DFT results

## Mn4SeTe3 (P4mm)
vdW-DF-cx results
remark: not the ground state
mean density of states in a window of roughly ±0.2 eV centred on EF: 0.803 states/eV per atom
spin polarisation in the vicinity of the Fermi level: 58.31 %
maximum local spin moment: 1.688 μB

## InAlO3 (P63/mmc), +0.75% biaxial strain in the (0001) plane
r2SCAN results
perpendicular strain ε⊥ along the (0001) normal: -0.654 %

## BiPt (P63/mmc), with the lattice vectors of PtSn
PBE results
mean density of states in a window of roughly ±0.2 eV centred on EF: 0.444 states/eV per atom
⟨vF⟩: 8.726 10⁵ m/s

## anatase-type SnO2, pressure: 9 GPa
LDA results
CBM effective mass: 0.24 mₑ
experimental value: SnO2 (P42/mnm) at ambient pressure: electron mass 0.3 m_e (density-of-states)

## defect chalcopyrite Ga2CdTe4, -0.75% strain applied along the [001] axis
PBE results
volume per atom: 33.4 Å³/atom
experimental value: unstrained Ga2CdTe4 (I-4): volume 31.32 Å³/atom (diffraction)

## SnSc3C (Pm-3m), with the lattice vectors of Sc3AlC
r2SCAN results
mean density of states in a window of roughly ±0.2 eV centred on EF: 0.472 states/eV per atom
polycrystalline shear modulus in the Voigt-Reuss-Hill approximation: 90.33 GPa
isotropic Young's modulus in the Voigt–Reuss–Hill (VRH) scheme: 214.0 GPa
single-crystal elastic constant C11: 245.4 GPa
single-crystal elastic constant C12: 46.88 GPa
single-crystal elastic constant C44: 84.81 GPa

## In2PI (P3m1)
r²SCAN+D4 results
calculated E_gap: 0.00 eV

## Li2AuIn (F-43m), at 5 GPa
PBE results
lowest optical-branch frequency at the BZ center (negative for an imaginary mode): 138.0 cm⁻¹

## ScGe2GaTe5 (P3m1), biaxially strained by +2% in the (0001) plane
r2SCAN results
mean density of states in a window of roughly ±0.2 eV centred on EF: 0.367 states/eV per atom

## periclase (MgO), pressure: 10 GPa
PBEsol results
unit-cell parameter a: 4.133 Å
ρ: 3.792 g/cm^3
mean nearest-neighbour (NN) spacing: 2.067 Å
minimum first-shell coordination distance d_min of Mg: 2.067 Å
maximum first-shell bond length around magnesium: 2.067 Å
ΔV/V0: -5.368 %
experimental value: MgO (Fm-3m) at ambient pressure: density 3.5 g/cm³ (pore-free); MgO (periclase, Fm-3m) at ambient pressure: a = 4.2 Å (fully sintered)

## stannite-type SnZnCu2Se4
MACE-MPA-0 (machine-learned potential) results
volume per atom: 23.9 Å³/atom
experimental value: volume 22.93 Å³/atom (diffraction)

## MoIrAgCu (P3m1)
MACE-MPA-0 (machine-learned potential) results
polycrystalline shear modulus in the Voigt-Reuss-Hill approximation: 50.76 GPa
isotropic Young's modulus in the Voigt–Reuss–Hill (VRH) scheme: 137.2 GPa
single-crystal elastic constant C11: 258.0 GPa
single-crystal elastic constant C12: 145.2 GPa
single-crystal elastic constant C13: 90.55 GPa
single-crystal elastic constant C33: 228.9 GPa

## ZrVS2Se2 (P-3m1)
LDA results
mean density of states in a window of roughly ±0.2 eV centred on EF: 0.446 states/eV per atom
spin polarisation in the vicinity of the Fermi level: 55.61 %
maximum local spin moment: 1.066 μB

## TiGe2TaO6 (Fm-3m), at 16 GPa
SevenNet-l3i5 (machine-learned potential) results
volume per atom: 11.6 Å³/atom

## PbGe2Se3 (P-3m1)
PBE results
volume per atom: 25.0 Å³/atom

## NaNO3 (R32), sheared by +6.75% between the [1-100] and [0001] axes
LDA results
orientationally averaged electronic relative permittivity εr,∞: 2.388
n∞ (orientational average): 1.545
experimental value: unstrained NaNO3 (nitratine, R-3c): refractive index 1.5 (at 589 nm, mean refractive index)

## cubic FeRbF3
PBEsol results
remark: not the ground state
magnetic moment: 0.00 Bohr magnetons per atom
experimental value: FeRbF3 (phase not stated): saturation moment per atom 0.103 μB (1.46 K, weak spontaneous moment)

## 4H-SiC (P63mc), -2.4% strain applied along the [0001] axis
PBE results
energy difference ΔE with respect to the unstrained lattice: 10.66 meV per atom
tension-positive uniaxial stress: -12.99 GPa

## CoNi2Cu2 (R3m)
PET-OMat-S (machine-learned potential) results
volume per atom: 11.1 Å³/atom

## SnCoN2 (P3m1)
BLYP results
calculated E_gap: 0.00 eV

## SnSi3Ge4 (R3m), biaxially strained by -2.4% in the (10-10) plane
SevenNet-0 (machine-learned potential) results
volume per atom: 23.0 Å³/atom

## PbSnGe2 (P-4m2), +1.5% strain applied along the [100] axis
SCAN results
volume per atom: 30.0 Å³/atom

## Al2Se2Te (R-3m)
PBE+D3 results
single-crystal elastic constant C33: 40.29 GPa
single-crystal elastic constant C44: 11.37 GPa
Poisson's ratio (Hill): 0.256

## La5N4As (C2/m)
PBEsol results
ρ: 6.731 g/cm^3
mean nearest-neighbour (NN) spacing: 2.565 Å
unit-cell parameter a: 12.49 Å
length of lattice vector b: 3.755 Å
c-axis length: 9.871 Å
β (conventional cell): 118.4 deg